crystal, space group, system, experiment, method, remark, result
NH4VO3, Pbcm, -, -, r2SCAN+rVV10, has imaginary modes; without LO-TO splitting, maximum zone-center phonon frequency (no LO-TO splitting) 3424 1/cm
ilmenite-type ZnSnO3, R-3, -, -, r²SCAN, -, static relative permittivity 13.8
perovskite BaZrS3, -, electron carriers, -, HSE06+SOC, -, maximum power factor divided by relaxation time at 300 K 20 ×10¹⁰ W/(m K² s); maximum power factor divided by relaxation time at 600 K 50 ×10¹⁰ W/(m K² s); maximum power factor divided by relaxation time at 900 K 78 ×10¹⁰ W/(m K² s)
ScNbSi2O8, No. 119, -, -, r²SCAN, -, Sc RMS displacement per axis at 0 K 0.039 Å; Nb RMS displacement per axis at 0 K 0.029 Å; Si RMS displacement per axis at 0 K 0.038 Å; O RMS displacement per axis at 0 K 0.053 Å
LaAgSb2, No. 129, -, "plasma energy 5.01 eV (single crystal, in the basal plane, 295 K, reflectivity)", PBEsol+SOC, -, ω_p (E ∥ a) 4.8 eV; ω_p (E ∥ c) 1.5 eV
Rb2Pd3S4, No. 69, -, -, r²SCAN, -, average self-force constant of Rb 20 N/m; average self-force constant of Pd 187 N/m; average self-force constant of S 129 N/m
BiScSe3, No. 11, -, -, r2SCAN+rVV10, -, rms displacement of Se along the a axis at 298 K 0.104 Å; r.m.s. amplitude of vibration of selenium parallel to the b axis at 298 K 0.100 Å; 298 K rms displacement ⟨u_c²⟩^(1/2) of selenium atoms 0.125 Å
SrAlH5, Pbcm, -, -, r²SCAN, -, Fröhlich polaron constant α of conduction electrons 1.79; E_b (electron polaron) 176 meV; m*_pol (electron) 0.98 m0; Fröhlich polaron coupling constant for holes 1.68; stabilisation energy of the hole polaron 163 meV; polaron mass for holes 0.87 m0